Mg2CdZnO4 (P3m1, trigonal), (11-20)-plane biaxial strain: -2% by SCAN → calculated E_g (direct) 1.354 eV
cubic perovskite YAlO3 (Pm-3m, cubic) by LDA → calculated E_g (direct) 3.378 eV
Sn2GeSiO8 (Cmm2, orthorhombic), (010)-plane biaxial strain: +3% by PBE → calculated E_g (direct) 0.584 eV
ordered Mg0.4Zn0.6O (I-4m2, tetragonal) by r²SCAN → calculated E_g (direct) 2.010 eV; vs measured: Mg0.4Zn0.6O (alloy, wurtzite, P63mc): optical gap = 4.35 eV (film, 298 K, direct-gap plot, excitonic edge, barrier layer, optical transmittance)
2H-CuGaO2 (P63/mmc), +0.8% biaxial strain in the (0001) plane by GLLB-SC → calculated E_g (direct) 2.636 eV; vs measured: unstrained CuGaO2 (Pna21): band gap = 1.47 eV (powder, diffuse reflectance absorption edge)
PbMgSeTe (R3m) by PW91 → calculated E_g (direct) 0.950 eV
Fe6TeSe5 (R3, rhombohedral) by r²SCAN → calculated E_g (direct) 0.717 eV
GaAl2NP2 (P3m1) by vdW-DF-C09 (remark: doubtful: the gap is so narrow that the bands may be crossed or inverted) → calculated E_g (direct) 0.041 eV
Pb3AsPO8 (R3m, rhombohedral), 8 GPa by PBE0@PBE → calculated E_g (direct) 5.375 eV
CsBiF4 (R-3m, rhombohedral), 3 GPa by HSE06@PBE → calculated E_g (direct) 6.085 eV
GeSnO3 (Amm2, orthorhombic) by PBEsol → calculated E_g (direct) 2.642 eV
γ-Mg2SiO4 by PBEsol+D3(BJ) → calculated E_g (direct) 5.127 eV; vs measured: Mg2SiO4 (forsterite, olivine, Pnma): band gap = 8.8 eV (approximate)